Calculations on SnCdSeTe (space group Pmn21) with DFT-LDA yield a lowest q = 0 optical phonon frequency ν_opt (minus sign if imaginary) of 33.26 cm⁻¹.

Calculations on Ba2Ag (space group P-3m1) with HSE06 hybrid DFT yield a lowest q = 0 optical phonon frequency ν_opt (minus sign if imaginary) of 52.68 cm⁻¹.

Calculations on Mn2OsAl3 (space group P4/mmm) with MACE-MPA-0 (machine-learned potential) yield a lowest q = 0 optical phonon frequency ν_opt (minus sign if imaginary) of 106.7 cm⁻¹.

Calculations on RuO2 (space group P42/mnm) with HSE06 hybrid DFT yield a lowest q = 0 optical phonon frequency ν_opt (minus sign if imaginary) of 205.2 cm⁻¹.

Calculations on InGa3P2Sb2 (space group P3m1) (with the lattice vectors of InAl3P2Sb2) with PET-OMat-S (machine-learned potential) yield a lowest q = 0 optical phonon frequency ν_opt (minus sign if imaginary) of 35.02 cm⁻¹.

Calculations on Ti3GaAl2 (space group Cmmm) with PET-OMAD-S (machine-learned potential) yield a lowest q = 0 optical phonon frequency ν_opt (minus sign if imaginary) of 163.9 cm⁻¹.

Calculations on MgYCu2 (space group Fm-3m) with SevenNet-l3i5 (machine-learned potential) yield a lowest q = 0 optical phonon frequency ν_opt (minus sign if imaginary) of 87.89 cm⁻¹.

Calculations on YAgSn2S4 (space group P2/m) with DFT-LDA yield a lowest q = 0 optical phonon frequency ν_opt (minus sign if imaginary) of -28.42 cm⁻¹.

With SG4, we obtain for In2GeTe (space group I-42d) a lowest q = 0 optical phonon frequency ν_opt (minus sign if imaginary) of 34.39 cm⁻¹.

With r2SCAN meta-GGA, we obtain for TaPd (space group P4/nmm) a lowest q = 0 optical phonon frequency ν_opt (minus sign if imaginary) of 132.8 cm⁻¹.

With DFT-LDA, we obtain for PtNi2Ge3 (space group P4/mmm) a lowest q = 0 optical phonon frequency ν_opt (minus sign if imaginary) of 37.84 cm⁻¹.

Calculations on Cu2ZnPbS4 (space group I-42m) with r2SCAN meta-GGA yield a lowest q = 0 optical phonon frequency ν_opt (minus sign if imaginary) of 69.80 cm⁻¹ and a c-axis component of the lattice thermal conductivity tensor at room temperature of 5.894 W/(m K).

Calculations on Al4AsTe3 (space group I4/mmm) with optPBE-vdW yield a lowest q = 0 optical phonon frequency ν_opt (minus sign if imaginary) of -83.53 cm⁻¹.

With DFT (PBEsol), we obtain for Cu2CdSiS2Se2 (space group Fmm2) a lowest q = 0 optical phonon frequency ν_opt (minus sign if imaginary) of 48.43 cm⁻¹.

Calculations on In3Al3NP5 (space group P3m1) (+1% uniaxial strain parallel to [1-100]) with r2SCAN meta-GGA yield a lowest q = 0 optical phonon frequency ν_opt (minus sign if imaginary) of 39.56 cm⁻¹.

Calculations on Pd4Se (space group P-421c) (ε_biax = -3% in the (001) plane, all other strains zero) with r2SCAN meta-GGA yield a lowest q = 0 optical phonon frequency ν_opt (minus sign if imaginary) of 71.73 cm⁻¹.

In experiments on FeS2 (Pa-3) at ambient pressure, the thermal conductivity is 48 W/(m K) (300 K, steady-state longitudinal heat flow). Calculations on pyrite FeS2 (pressure: 15 GPa) with DFT (PBEsol) yield a lowest q = 0 optical phonon frequency ν_opt (minus sign if imaginary) of 238.6 cm⁻¹, a Tr(κL)/3 at room temperature of 81.76 W/(m K) and an average lattice thermal conductivity of the isotopically pure crystal at room temperature of 90.25 W/(m K).

With PET-OMat-S (machine-learned potential), we obtain for NiPd4Al5 (space group P4/mmm) a lowest q = 0 optical phonon frequency ν_opt (minus sign if imaginary) of 62.16 cm⁻¹.

Calculations on delafossite PdCoO2 (+1.5% axial strain along [1-100] at fixed cross-section) with HSE06 hybrid DFT yield a lowest q = 0 optical phonon frequency ν_opt (minus sign if imaginary) of 170.9 cm⁻¹.

Calculations on MoAs (space group P-6m2) (with the lattice vectors of MoP) with PET-OMAD-S (machine-learned potential) yield a lowest q = 0 optical phonon frequency ν_opt (minus sign if imaginary) of 339.2 cm⁻¹.

Calculations on Ba2LaRuO6 (space group R-3) (under biaxial strain of +1.5% in the (0001) plane) with DFT (PBEsol) (remark: not the ground state) yield a lowest q = 0 optical phonon frequency ν_opt (minus sign if imaginary) of 75.70 cm⁻¹.

With DFT-LDA, we obtain for MgZrIrCu (space group F-43m) a lowest q = 0 optical phonon frequency ν_opt (minus sign if imaginary) of 117.3 cm⁻¹.

Calculations on SnGe3Si6 (space group I-4m2) (-1% uniaxial strain parallel to [110]) with GFN1-xTB (tight binding) yield a lowest q = 0 optical phonon frequency ν_opt (minus sign if imaginary) of 41.02 cm⁻¹.

Calculations on AlGaTe3 (space group P21/m) with rVV10 yield a lowest q = 0 optical phonon frequency ν_opt (minus sign if imaginary) of 19.46 cm⁻¹.